Simulation summary

At the vdW-DF level, omega-phase titanium (at p = 12 GPa) shows an average volume per atom of 16 Å³ per atom. Experimentally, Ti (P63/mmc) at ambient pressure has a volume of 17.66 Å³/atom (diffraction).